compound & space group & case & method & result & expt. \\
\hline
RbNaGe2O5 & P21/c & - & r2SCAN & self-trapping energy E$_{ST}$ of a hole 1.19 eV; separation between the STH level and the top of the valence band 2.59 eV & - \\
LaBi2CuO4Br2 & I-4m2 & - & HSE06 & net magnetization 0.00 Bohr magnetons per atom & - \\
Bi$_2$Se$_3$ & P321, no. 150 & - & HSE06 & theoretical minimum direct band gap 0.91 eV & Bi2Se3 (tetradymite, R-3m): band gap 0.27 eV (298 K) \\
AgF & Cmcm, no. 63 & - & HSE06 & theoretical band gap 1.04 eV & AgF (Fm-3m): band gap 2.8 eV (4.8 K) \\
beta-Ga2O3 & C2/m & - & HSE06 & theoretical minimum direct band gap 4.15 eV; theoretical SOC-corrected band gap 4.13 eV & smallest direct gap 4.9 eV (β, ARPES), band gap 4.8 eV (approximate) \\
Cu$_{16}$Al$_{16}$GeTe$_{15}$S$_{16}$ & P1, no. 1 & - & B3LYP & enthalpy of formation -0.78 eV/atom & - \\
CoGa$_2$ & P4/mmm, no. 123 & - & r2SCAN+rVV10 & density 7.59 g/cc; signed distance to the hull of all other phases (positive above) -8 meV per atom; cohesive energy 3.89 eV/atom; total density of states (TDOS) at E$_F$ 0.52 per eV per atom & - \\
KMg$_2$V$_4$Si$_8$O$_{24}$ & P2, no. 3 & (001) facet & r2SCAN & E$_{vac}$ − E$_{VBM}$ 2.75 eV & - \\
Si$_9$O$_{17}$ & P3$_1$, no. 144 & - & HSE06 & theoretical band gap 3.52 eV & - \\
GeTe$_2$ & P2$_1$/c, no. 14 & - & r2SCAN+D4 & Wulff-averaged surface energy 0.24 J/m^2; Wulff area ratio A$_{hkl}$/A$_{total}$ for the dominant form 39 %; flatness of the equilibrium crystal shape 2.3; elongation of the equilibrium crystal shape 1.24; Wulff shape sphericity Ψ 0.80; energy of formation for a particle 5 nanometres in size 0.051 eV/atom & - \\
Zr$_8$Pd$_9$Sn$_7$ & F$\bar{4}$3m, no. 216 & - & r2SCAN & density 8.18 g/cc; cohesive energy 5.14 eV/atom; total density of states (TDOS) at E$_F$ 0.265 per eV per atom & - \\
Cu$_2$Zn$_2$VW$_3$O$_{16}$ & P2, no. 3 & - & r2SCAN & theoretical band gap 0.00 eV & - \\